Calculated properties

| Crystal | Symmetry | System | Method | Result | measured |
|---|---|---|---|---|---|
| Ti$_{3}$Sb | Cmcm, No. 63 | - | HSE06 | theoretical bandgap energy 0.0 eV | Ti3Sb (Pm-3n): band gap 0 eV (a metal, no gap) |
| HgGaSbTe | R3m, No. 160 | - | r2SCAN50 | volume 31 Å^3/atom | - |
| Pb$_{3}$Ge$_{5}$Se$_{2}$Te$_{6}$ | Cm, No. 8 | uniaxially strained by -1% along [100] | HSE06 | theoretical smallest direct gap 0.770 eV | - |
| orthorhombic CaZrO$_{3}$ | - | +1.6% [010] uniaxial strain, lateral dimensions fixed | PBEsol | optical absorption threshold at 10 per micron 4.354 eV; optical reflectance for 589 nm light 15.06 %; refractive index at 589 nm 2.268; k (589 nm) 0.000; refractive index at 193 nm 2.017; k (193 nm) 1.482 | unstrained CaZrO3 (orthorhombic perovskite, Pnma): refractive index 2.05 (at 589 nm, least principal value) |
| Ag$_{5}$Au$_{7}$Sb$_{4}$O$_{16}$ | P2, No. 3 | - | r2SCAN | volume 15 Å^3/atom | - |
| ScAl$_{6}$BP$_{8}$ | P3m1, No. 156 | - | PBEsol | effective mass of electrons 0.21 mₑ | - |
| Mn$_{2}$TiS$_{4}$ | Cm, No. 8 | biaxially strained by +0.8% in the (001) plane | r2SCAN | volume 19 Å^3/atom | - |
| InAl$_{4}$N$_{2}$As$_{3}$ | I-4m2, No. 119 | - | PET-MAD-S 1.6 (machine-learned potential) | C$_{44}$ 57.35 GPa; ν (Hill average) 0.287; empirical Vickers hardness estimate 7.094 GPa; longitudinal wave velocity of the polycrystalline aggregate 5.952 km s⁻¹; isotropic aggregate V$_{S}$ 3.253 km s⁻¹; Θ$_{D}$ (elastic) 413.8 K | - |